Simulation summary

[GGA-PBEsol] rocksalt-structured MgO/BeO superlattice with (110) interfaces, 7 and 1 cation planes in turn, stress-free, space group Pm, pseudocubic axes a ≤ b (remark: not checked against measurements): lattice constant a = 4.176 Å, lattice constant b = 4.176 Å, lattice constant c = 4.228 Å, volume per formula unit = 18.43 Å³, largest deviation of a cell angle from 90° = 0.8 degrees
[r²SCAN] Li2AgAl in F-43m: lattice constant a = 6.272 Å [experimental value: a = 6.35 Å (diffraction)]
[r²SCAN] Sc-doped layered hexagonal GaN (50% of cation sites, layers held flat), pinned to the wurtzite polymorph's (0001) surface mesh, biaxial in-plane strain of -2%, cation disorder from a single Ga24Sc24N48 SQS (remark: not checked against measurements): lattice constant a = 3.316 Å, lattice constant c = 4.875 Å
[r²SCAN+rVV10] wurtzite Al0.67Sc0.33N with 8.33% Y on the cation sublattice, (0001) growth plane, +2% biaxial strain, disorder represented by a single quasi-random Al28Sc16Y4N48 supercell (remark: not checked against measurements): lattice constant a = 3.393 Å, lattice constant c = 4.874 Å
[r²SCAN+rVV10] anatase TiO2 with 2 Hf for Ti in 8 formula units, one quasi-random cell, stress-free, space group C2/m, the ideal anatase cell's axes a ≤ b (remark: not checked against measurements; functionals give different space groups): lattice constant a = 3.822 Å, lattice constant b = 3.827 Å, lattice constant c = 9.818 Å, volume per formula unit = 35.90 Å³, largest deviation of a cell angle from 90° = 0.1 degrees
[LDA] Pb-doped anatase TiO2 with 1 Pb substituting for Ti and 1 oxygen vacancy per 12 formula units, stress-free P1 structure, lowest-energy arrangement identified, parent anatase axes, a ≤ b (remark: not checked against measurements; the anatase cell is partly reconstructed): lattice constant a = 3.445 Å, lattice constant b = 3.693 Å, lattice constant c = 10.759 Å, volume per formula unit = 34.18 Å³, largest deviation of a cell angle from 90° = 2.8 degrees
[GGA-PBEsol] anatase TiO2 co-doped with 4 In and 4 Ta on Ti sites per 8 formula units, lowest-energy configuration found, relaxed to zero stress, space group P2/c, parent anatase axes with a ≤ b (remark: not checked against measurements): lattice constant a = 3.960 Å, lattice constant b = 3.960 Å, lattice constant c = 10.580 Å, volume per formula unit = 41.47 Å³, largest deviation of a cell angle from 90° = 0.5 degrees
[r²SCAN+rVV10] rock salt AlN with Zn on 6.25% of the cation sites and W on 2.08% of the cation sites, stress-free, one quasi-random Al44Zn3WN48 cell (remark: not checked against measurements): lattice constant a = 4.063 Å
[HSE] Ca-Si co-doped wurtzite AlN with 12.5% Ca and 12.5% Si on the cation sites, zero stress, one Al36Ca6Si6N48 special quasirandom structure (SQS) (remark: not checked against measurements): lattice constant a = 3.166 Å, lattice constant c = 5.045 Å
[GGA-PBEsol] rocksalt-structured GaN with 4.17% of its cation sites taken by Zn and 2.08% by Nb, zero stress, one Ga45Zn2NbN48 special quasirandom structure (SQS) (remark: not checked against measurements): lattice constant a = 4.232 Å
[LDA] Pca2₁ ZrO2 with 12.5% La on cation sites, compensated by vacancies on 3.12% of O sites, zero stress, one Zr28La4O62 special quasirandom structure (SQS) (remark: not checked against measurements; the polar phase is strongly distorted): lattice constant a = 5.204 Å, lattice constant b = 5.094 Å, lattice constant c = 5.141 Å
[LDA] (001)-oriented SrTiO3/CaHfO3 perovskite superlattice, 1 and 1 cation planes in turn, stress-free, space group Pc, pseudocubic axes a ≤ b (remark: not checked against measurements): lattice constant a = 3.914 Å, lattice constant b = 3.914 Å, lattice constant c = 3.901 Å, volume per formula unit = 59.74 Å³, mean bond angle at the anions that join octahedra = 154.4 degrees, largest deviation of a cell angle from 90° = 0.6 degrees
[GGA-PBEsol] anatase TiO2 co-doped with 1 Al and 1 Ta on Ti sites per 16 formula units, lowest-energy configuration found, zero stress, space group Pmm2, ideal anatase axes a ≤ b (remark: not checked against measurements): lattice constant a = 3.770 Å, lattice constant b = 3.771 Å, lattice constant c = 9.568 Å, volume per formula unit = 34.01 Å³
[r²SCAN] polar orthorhombic (Pca21) ZrO2 with Sc on 12.5% of the cation sites and F on 6.25% of the anion sites, zero stress, one Zr28Sc4O60F4 special quasirandom structure (SQS) (remark: not checked against measurements): lattice constant a = 5.277 Å, lattice constant b = 5.066 Å, lattice constant c = 5.105 Å
[GGA-PBEsol] wurtzite Al0.75Sc0.25N with 12.5% B on the cation sublattice, zero stress, one Al30Sc12B6N48 special quasirandom structure (SQS) (remark: not checked against measurements): lattice constant a = 3.204 Å, lattice constant c = 4.843 Å
[GGA-PBEsol] polar orthorhombic (Pca21) HfO2 with Sn on 12.5% of the cation sites, stress-free, one quasi-random Hf28Sn4O64 cell (remark: not checked against measurements): lattice constant a = 5.242 Å, lattice constant b = 5.016 Å, lattice constant c = 5.050 Å